Computed values

With HSEsol, we obtain for SnGe2Se3 (No. 8) (+3% shear strain between [001] and [010]) a calculated smallest direct gap of 0.439 eV.
Calculations on Zn2MgO3 (No. 156) (-0.75% biaxial strain in the (0001) plane) with r²SCAN yield a calculated smallest direct gap of 1.701 eV. Experimentally, Zn2MgO3 (alloy, P63mc) has a band gap of 3.99 eV (film, optical transmission).
With rSCAN, we obtain for WSnO5 (No. 107) a calculated smallest direct gap of 2.864 eV.
With PBE0@PBE, we obtain for Ge2Bi2Te5 (No. 8) (+1% biaxial strain in the (100) plane) (remark: doubtful: the step to a band edge, which was taken from another method's bands, may not hold here) a calculated smallest direct gap of 1.275 eV.
With GW (G0W0 from PBE), we obtain for In2AlP2As (P3m1) (-3% biaxial strain in the (0001) plane) a calculated smallest direct gap of 1.456 eV.
Calculations on ordered Ge0.75Si0.25O2 (No. 12) with GGA-PBEsol yield a calculated smallest direct gap of 2.253 eV.
With LDA, we obtain for ordered Mg0.6Cd0.4O (No. 71) (+2% biaxial strain in the (001) plane) a calculated smallest direct gap of 1.710 eV.
With GGA-PBE, we obtain for a two-dimensional crystal of BiSbSe3 (+2% uniaxial strain along a shortest lattice vector, other dimensions held) a calculated smallest direct gap of 1.023 eV.